[PET-OMat-S (machine-learned potential)] rhombohedral Mo2 O6 Ti1 V1 [R3] (remark: doubtful: the cell is unstable against strain in DFT): bulk modulus B0 = 165 GPa
[HISS] triclinic Cd2 N2 S3 Se3 [P1]: electronic DOS in a window of about ±0.4 eV centered on the Fermi energy = 0.138 states/eV per atom
[DD-PBE0] MgInAlO4 [R3m]: calculated direct gap Eg,dir = 5.478 eV
[r2SCAN] monoclinic Gd2 O7 Si2 [C2/m], under 5 GPa: atomic volume = 13 Å^3/atom [observed: Gd2 O7 Si2 (P-1) at ambient pressure: volume = 12.29 Å³/atom (diffraction)]
[PBEsol] rhombohedral As1 Li1 Sn1 [R-3m]: bulk modulus B0 = 44 GPa
[TASK] trigonal O2 Sc2 Se1 [P-3m1]: hole eff. mass (directional harmonic avg.) = 0.526 m_0
[r2SCAN+D3(BJ)] ZrTa3Si2Ge2Te4 [Fmm2]: atomic volume = 22 Å^3/atom
[PET-MAD-S 1.6 (machine-learned potential)] KCdF2Br [P4/mmm]: minimum optical phonon frequency ω_min at the Γ point (imaginary modes negative) = -109.2 cm⁻¹
[PBEsol] triclinic S1 Se2 Y2 [P-1]: heat of formation = -2.0 eV per atom
[HSE06] BeHg4Se5 [I-4], -1% biaxial strain in the (001) plane: calculated direct gap Eg,dir = 0.582 eV, E(ε) − E(0) = 0.967 meV atom⁻¹, mean in-plane stress σ∥ (positive = tensile) = -0.599 GPa
[r2SCAN+D3(BJ)] monoclinic ordered MoS1.2Se0.8 [Cm]: calculated direct gap Eg,dir = 1.530 eV
[LDA] CaAgRhH6 [F-43m]: calculated E_gap = 2.1 eV
[r2SCAN] In2CuAg [Pm]: minimum optical phonon frequency ω_min at the Γ point (imaginary modes negative) = 48.39 cm⁻¹
[AM05] orthorhombic Cd2 Pb1 S3 [Imm2]: calculated E_gap = 1.9 eV
[r2SCAN] tetragonal Ca1 Ge2 Pt1 Si1 [I4mm]: phonon-limited basal-plane resistivity at 300 K = 21.08 micro-ohm cm, ρc (phonon-limited, 300 K) = 26.35 micro-ohm cm, total EPC strength λ = 0.533, conduction-electron mean free path at 300 K = 7.742 nm
[r2SCAN] beta′-MoO3 [P21/c]: static dielectric constant = 176 [observed: MoO3 (phase not stated): static permittivity = 12 (77 K, at 10 kHz)]
[HSE06] Sr2WCO6 [P-1]: calculated E_gap = 2.7 eV
[HSE06] monoclinic Pd5 Sn1 [C2]: atomic volume = 16 Å^3/atom
[PBEsol+SOC] tetragonal Ag1 Al8 Ti2 [P4/mmm]: calculated E_gap = 0.0 eV
[HSE06] monoclinic ordered CdS0.75Te0.25 [Cm]: calculated E_gap = 1.3 eV
[HSE06] cubic Cr1 S2 [Pa-3]: electronic DOS in a window of about ±0.4 eV centered on the Fermi energy = 0.054 states/eV per atom, degree of spin polarisation around EF = 35.72 %, maximum atom-resolved spin moment = 2.825 μB
[LDA] NiGeO3 [R3c] (remark: not the ground state; doubtful): hole eff. mass (directional harmonic avg.) = 2.550 m_0
[BEEF-vdW] monoclinic Cl4 Se1 Te3 Zr2 [Cm], shear strain of +3% between the [100] and [010] directions: calculated E_gap = 0.7 eV
[optB86b-vdW] Zn4RhNi [I4/mmm]: calculated E_gap = 0.0 eV